First-principles data

In experiments on unstrained Y3Au3Sb4 (I-43d), the volume is 23.66 Å³/atom (diffraction). When Y₃Au₃Sb₄ (space group I4̄3d) (+1.2% biaxial strain in the (001) plane) is calculated with DFT-PBEsol, the volume is 24 Å3/atom.

We ran DFT-PBEsol on Ti₄Ru₅Ni (space group P4/mmm) (-1% biaxial strain in the (110) plane) and found that its volume is 14 Å3/atom.

We ran DFT-PBEsol on Pb₃GeSe₄ (space group P4/mmm) and found that its volume is 27 Å3/atom.

Experiment gives unstrained Ba2CaMoO6 (Fm-3m) a volume of 14.71 Å³/atom (diffraction). When double perovskite Ba₂CaMoO₆ (-1.5% biaxial strain in the (001) plane) is calculated with SCAN, the volume is 14 Å3/atom.

We ran DFT-PBEsol on TaNbMo₃ (space group Cm) (+2% uniaxial strain along [010]) and found that its volume is 16 Å3/atom.

When Cu₂HgSnS₄ (space group I4̄) is calculated with RPBE, the volume is 23 Å3/atom.

When unstrained IrO2 (P42/mnm) is measured, the volume is 10.68 Å³/atom (diffraction). We ran DFT (LDA) on rutile iridium oxide (-0.75% biaxial strain in the (001) plane) and found that its volume is 10 Å3/atom.

When AlBNP (space group P3m1) is calculated with MACE-MPA-0 (machine-learned potential), the volume is 12 Å3/atom.

We ran DFT-PBEsol on AgIn₃ (space group I4/mmm) and found that its volume is 22 Å3/atom.

Experimentally, HfN (Fm-3m) has a volume of 11.53 Å³/atom (diffraction). When rock-salt HfN (space group Fm-3m) is calculated with DFT-PBE, the volume is 12 Å3/atom.

Measurements on ZrSiO4 (I41/amd) at ambient pressure find a volume of 10.93 Å³/atom (diffraction). When zirconium silicate (space group Cmmm) (at 6 GPa) is calculated with MACE-MPA-0 (machine-learned potential), the volume is 10 Å3/atom.

We ran MACE-MPA-0 (machine-learned potential) on KBiGe₂O₆ (space group I4̄2m) and found that its volume is 11 Å3/atom.

Measurements on unstrained AlCu (C2/m) find a volume of 14.03 Å³/atom (diffraction). We ran DFT-PBE on AlCu (space group R3̄m) (+0.8% biaxial strain in the (10-10) plane) and found that its volume is 14 Å3/atom.

When WNiSi2 (space group P4/mmm) is calculated with MACE-MPA-0 (machine-learned potential), the volume is 13 Å3/atom.

When Nb (Im-3m) is measured, the volume is 18.56 Å³/atom (diffraction). When hcp niobium (space group P6₃/mmc) is calculated with DFT-PBEsol, the volume is 18 Å3/atom.

When unstrained Ag2Se (P212121) is measured, the volume is 19.80 Å³/atom (diffraction). When silver selenide (space group Fm3̄m) (+2.4% biaxial strain in the (001) plane) is calculated with PET-OMAD-S (machine-learned potential), the volume is 21 Å3/atom.

When GaFeO₃ (space group R3̄) is calculated with DFT-PBEsol, the volume is 10 Å3/atom.

When zirconium titanate (space group P4̄m2) (at 2 GPa) is calculated with PET-MAD-S 1.6 (machine-learned potential), the volume is 10 Å3/atom.

We ran PET-OMat-S (machine-learned potential) on TiTaNbCo₉ (space group Amm2) (-3% uniaxial strain along [001]) and found that its volume is 12 Å3/atom.

In experiments on ZnGeN2 (Pna21) at ambient pressure, the volume is 11.40 Å³/atom (diffraction). We ran PET-OMat-S (machine-learned potential) on zinc germanium nitride (space group Ima2) (at 20 GPa) and found that its volume is 10 Å3/atom.

Experiment gives KAsO3 (P21/c) at ambient pressure a volume of 17.39 Å³/atom (300 K, diffraction). When potassium metaarsenate (space group Fd3̄m) (at 12 GPa) is calculated with PET-OMat-S (machine-learned potential), the volume is 12 Å3/atom.

We ran PET-OMat-S+D3(BJ) (machine-learned potential) on Zr₂TiSnS₈ (space group C2/m) (C2/m order with 67% unlike pairs) and found that its volume is 22 Å3/atom.

Experimentally, GaAs (F-43m) has a volume of 22.59 Å³/atom (diffraction). When WZ gallium arsenide is calculated with DFT-PBEsol, the volume is 23 Å3/atom.

We ran PBE+D3 on In₃AsSb₂ (space group I4̄m2) and found that its volume is 34 Å3/atom.